[PBE+D3(BJ)] SSb2Te2 [R3m, no. 160]: V/N = 28.4 Å³/atom
[GGA-PBE] CdHgZn2Se4 [Pmm2]: V/N = 26.7 Å³/atom
[r²SCAN] ordered Hf0.125Zr0.125Ti0.75N [Amm2, no. 38]: V/N = 10.2 Å³/atom
[GGA-PBEsol] rock-salt CHf (remark: doubtful): V/N = 12.2 Å³/atom
[GGA-PBEsol] ordered Hf0.5Zr2.5SiO8 [I-4m2, no. 119]: V/N = 10.4 Å³/atom
[Tersoff (force field)] alpha-cristobalite O2Si: V/N = 15.3 Å³/atom [lab value: volume 14.27 Å³/atom (diffraction)]
[DFT-LDA] Cs2H6O6Sn [R-3, no. 148]: V/N = 11.5 Å³/atom
[PBE+D3(BJ)] TlGaSeTe [R3m]: V/N = 29.9 Å³/atom
[GGA-PBEsol] Ca3O8P2 [R-3m, no. 166]: V/N = 11.3 Å³/atom [lab value: volume 11.42 Å³/atom (diffraction)]
[GGA-PBE] CuAu-ordered In0.5Ga0.5Sb: V/N = 33.2 Å³/atom
[PET-OMat-S (machine-learned potential)] TiGaSb [Fdd2]: V/N = 18.8 Å³/atom
[GGA-PBEsol] NiSi [Pmmn, no. 59]: V/N = 11.3 Å³/atom [lab value: NiSi (Pnma): volume 12.10 Å³/atom (diffraction)]
[r2SCAN+rVV10] Al3Cd2CrS8 [R-3m, no. 166]: V/N = 19.3 Å³/atom
[GGA-PBE] CMgSnTe [R3m, no. 160]: V/N = 23.4 Å³/atom
[GGA-PBEsol] SnTi2 [P6_3/mmc, no. 194]: V/N = 17.6 Å³/atom [lab value: volume 17.81 Å³/atom (diffraction)]
[vdW-DF-cx] H6Hf2Ti3Zr [Pm, no. 6]: V/N = 11.2 Å³/atom
[r2SCAN+D3(BJ)] ordered In0.25Ga0.75Se [Cm, no. 8]: V/N = 25.7 Å³/atom
[PET-MAD-S 1.6 (machine-learned potential)] clinoenstatite-type GeMgO3: V/N = 10.9 Å³/atom [lab value: volume 10.88 Å³/atom (293 K, diffraction)]
[r²SCAN] HfN2OZr [Cm, no. 8]: V/N = 12.0 Å³/atom
[Stillinger-Weber (force field)] ordered Cd0.25Hg0.75Se0.25Te0.75 [R3m, no. 160]: V/N = 32.3 Å³/atom
[SevenNet-l3i5 (machine-learned potential)] ordered MgS0.5Se0.5 [P4/mmm, no. 123]: V/N = 19.4 Å³/atom
[rev-vdW-DF2] Ag [R-3m, no. 166]: V/N = 17.7 Å³/atom [lab value: Ag (Fm-3m): volume 17.06 Å³/atom (diffraction)]
[r²SCAN] La4O8PbSr [Amm2, no. 38]: V/N = 17.7 Å³/atom
[GGA-PBEsol] As5Ga3In3Sb [Cm, no. 8]: V/N = 26.4 Å³/atom
[GFN1-xTB (tight binding)] C3Si [Cm, no. 8]: V/N = 8.6 Å³/atom
[r²SCAN] ordered Hf0.5Zr0.5Al3 [Cmcm, no. 63]: V/N = 17.0 Å³/atom
[PBE+D3(BJ)] SSeZr [P3m1, no. 156]: V/N = 23.1 Å³/atom
[MACE-MPA-0 (machine-learned potential)] NiAs-type CuSn: V/N = 19.4 Å³/atom [lab value: volume 19.33 Å³/atom (diffraction)]
[PET-OMat-S (machine-learned potential)] AuW3 [Fm-3m, no. 225]: V/N = 16.6 Å³/atom
[GGA-PBEsol] FeMn [Pm-3m, no. 221]: V/N = 10.7 Å³/atom
[r²SCAN] FeNiPt2 [C2/m, no. 12]: V/N = 13.5 Å³/atom
[GGA-PBEsol] CuNiS2Se2 [P2/m, no. 10]: V/N = 16.7 Å³/atom